r2SCAN+rVV10 run on Ca3O(OH)4 (P-3m1) finished: density ρ = 2.52 g/cm³, formation energy ΔE_cp relative to the most competing phases = 20 meV/atom, energy of cohesion = 4.76 eV atom⁻¹
r²SCAN run on BaPb2F6 (P-3m1, #164) finished: clamped-ion permittivity ε_∞ computed with the r2SCAN functional = 2.83
r2SCAN+rVV10 run on In2Te3 (diindium tritelluride) (Imm2, #44) finished: magnetization M = 0.00 μ_B/atom
r²SCAN run on BaGaSn (P-6m2, #187) finished: density ρ = 5.66 g/cm³, formation energy ΔE_cp relative to the most competing phases = -7 meV/atom, energy of cohesion = 3.39 eV atom⁻¹, D(E_F) = 0.40 per eV per atom
r2SCAN+rVV10 run on ordered KHg0.5Cd0.5P (Ibam, #72) finished: formation energy = -0.36 eV atom⁻¹
GGA-PBE run on ordered K0.5Na0.5FeO2 (Pc, #7) finished: largest atom-resolved magnetic moment = 3.19 Bohr magnetons, magnetic polarization J = 0.00 T, E(lowest non-FM order) − E(FM) = -634 meV per magnetic atom
r2SCAN+U run on NiFeOF3 (Pmn2_1, #31) finished: density ρ = 4.34 g/cm³, formation energy ΔE_cp relative to the most competing phases = 37 meV/atom
r2SCAN+U run on MnBO3 (R-3) finished: V/N = 9.2 A^3/atom
r2SCAN+U run on BaYCo2O5 (P4/mmm, #123) finished: V/N = 12.6 A^3/atom [expt.: volume = 12.61 Å³/atom (diffraction)]
r2SCAN+U run on BeFe2O4 (Pnma) finished: density ρ = 4.64 g/cm³
a Pourbaix diagram (r2SCAN+rVV10, with tabulated energies of ions and oxides) run on Pb2(SO4)F2 (lead fluoride sulfate) (C2/c, #15) finished: maximum fraction of atoms other than O and H dissolved or released as gas at pH 5 to 9 and 0.6 to 1 V = 100 %, product-to-parent volume ratio for oxygen-bearing solids formed at the maximum decomposition driving force over pH 5 to 9 and 0.6 to 1 V = 0.0, worst-case driving force for decomposition in water (5 ≤ pH ≤ 9, 0.6 to 1 V) = 0.07 eV atom⁻¹, log10 of maximum solubility in mol/kg over pH 5 to 9 and 0.6 to 1 V = -2.1
r²SCAN run on CsZnSb (P4/nmm, #129) finished: formation energy = -0.45 eV atom⁻¹